PtIrGe (space group P-62m) was studied in r2SCAN meta-GGA, where its mean atomic volume equals 15 Å3/atom.

MnTe (space group Cmc21) (ε_[100] = +1.6%, uniaxial) was studied in PBE0-1/3, where its mean atomic volume equals 33 Å3/atom. In experiments on unstrained MnTe (P63/mmc), the volume is 24.89 Å³/atom (diffraction).

Ru2O3 (space group Immm) was studied in SevenNet-l3i5 (machine-learned potential), where its mean atomic volume equals 11 Å3/atom.

ZnCu2SiS2Te2 (space group C2) (+1.5% (001) biaxial strain, out-of-plane dimension fixed) was studied in HSE06 hybrid DFT, where its mean nearest-neighbor separation equals 2.345 Å, its d_min(Si–first shell) equals 2.181 Å and its largest Si–ligand distance in the first coordination shell equals 2.181 Å.

Ag2LaZn (space group R-3m) (cell parameters taken from MgLaAg2) was studied in WC, where its DOS near EF (about ±0.2 eV) equals 0.766 states/eV per atom and its Fermi velocity averaged over the Fermi surface equals 4.795 10⁵ m/s.

PbAg2Se2O8 (space group R-3m) was studied in DFT (PBEsol), where its ΔEf equals -0.6 eV atom⁻¹.

Within G0W0+BSE, K2FBr (space group R-3m) is found to have a binding energy of the first direct exciton of 1.128 eV, a photon energy of the first optically allowed exciton resonance of 5.995 eV and a n_BSE(589 nm) of 1.563.

La4Sb3As (space group Pm-3m) was studied in DFT (PBEsol), where its bulk modulus B equals 60 GPa.

Cr2Sr2OSe2F2 (space group I4/mmm) (P = 12 GPa) was studied in SCAN, where its net magnetization equals 0.9 Bohr magnetons per atom.

TlScTe3 (space group Cmc21) was studied in optB88-vdW, where its theoretical energy gap equals 0.0 eV.

Within DFT-LDA, TiAl4GeO10 (space group Amm2) (cell parameters taken from Al4HfTiO10) is found to have a theoretical minimum direct band gap of 3.323 eV.

Pt3IrMo4 (space group Amm2) was studied in DFT (PBEsol), where its mean atomic volume equals 15 Å3/atom.

CaS2 (space group I4/mcm) was studied in PET-OMAD-S (machine-learned potential) (remark: without LO-TO splitting), where its maximum zone-center phonon frequency (no LO-TO splitting) equals 474 1/cm.

CuPbAsO4 (space group P-1) was studied in HSE06 hybrid DFT, where its theoretical minimum direct band gap equals 3.403 eV.

Au6PdAg (space group I4/mmm) was studied in DFT (PBEsol), where its C44 equals 45.21 GPa, its Poisson's ratio (Voigt–Reuss–Hill average) equals 0.418, its longitudinal sound velocity vl (polycrystalline) equals 3.478 km s⁻¹, its isotropic aggregate VS equals 1.304 km s⁻¹ and its θD from elastic constants equals 172.7 K.

RhZr2Hf (space group P4/mmm) was studied in r2SCAN meta-GGA, where its mass density equals 9.620 g/cm3, its mean nearest-neighbor separation equals 2.908 Å, its lattice parameter a equals 3.304 Å, its lattice constant c equals 7.336 Å and its ⟨d⟩ from the Rh site to its 8 NNs equals 2.842 Å.

Al3Pt5 (space group Cmmm) was studied in EAM (force field) (remark: doubtful: it relaxed to a cell whose proportions differ from the given one's by over 8%), where its lowest optical phonon frequency at Γ (imaginary shown as negative) equals 67.61 1/cm.

Within HSE12, Hf2S (space group P63/mmc) (remark: doubtful) is found to have a DOS near EF (about ±0.2 eV) of 0.290 states/eV per atom.

Within r2SCAN meta-GGA, InNa3I3Cl3 (space group P1) is found to have a mean atomic volume of 31 Å3/atom.

AlGa2ZnBa (space group I-4m2) (ε_[001] = +2%, uniaxial) was studied in HSE03+SOC, where its mean atomic volume equals 23 Å3/atom.

Within r2SCAN+SOC, Ti6Nb2CN (space group Fm-3m) is found to have a ΔEf of -0.6 eV atom⁻¹.

CsClF (space group I4/mmm) was studied in r2SCAN meta-GGA, where its electron band mass equals 2.50 m_e.

Within r2SCAN meta-GGA, CdBa2B2O6 (space group C2/m) is found to have a lattice parameter a of 9.697 Å, a b-axis lattice constant of 5.375 Å, a lattice constant c of 6.565 Å, a mass density of 5.582 g/cm3, a mean nearest-neighbor separation of 1.714 Å and a conventional-cell β of 118.7 °. Experiment gives CdBa2B2O6 (C2/m) a = 9.63 Å (on the paper's own axes).

Within LAK, TaWRu4Rh2 (space group P4/mmm) is found to have a DOS near EF (about ±0.2 eV) of 0.777 states/eV per atom.

Within DD-RSH-CAM, YLiRb2Cl6 (space group Fm-3m) is found to have a theoretical minimum direct band gap of 8.471 eV.

Within EV93, MgCs2I3Cl (space group Immm) is found to have an electron band mass of 0.50 m_e.

Within HSE06 hybrid DFT, CdMgGe2As4 (space group I-4) (P = 2 GPa) is found to have a relative volume variation of -3.037 %.

Within vdW-DF-cx, zircon-type VYO4 (remark: doubtful: it includes the strain energy of another functional's geometry) is found to have a ΔEf of -3.2 eV atom⁻¹.

Sr4Zn (space group Pm-3m) was studied in HSE06 hybrid DFT, where its lowest optical phonon frequency at Γ (imaginary shown as negative) equals 36.84 1/cm.

Within PET-OMat-S (machine-learned potential), Ag3Mg2Ca (space group P4/mmm) is found to have a ΔEf of -0.3 eV atom⁻¹.

LaCo2Ga2B (space group P4/mmm) was studied in PET-OMat-S (machine-learned potential) (remark: without LO-TO splitting), where its maximum zone-center phonon frequency (no LO-TO splitting) equals 525 1/cm.

Within r2SCAN meta-GGA, AuYO2 (space group R-3m) is found to have a ΔEf of -2.5 eV atom⁻¹.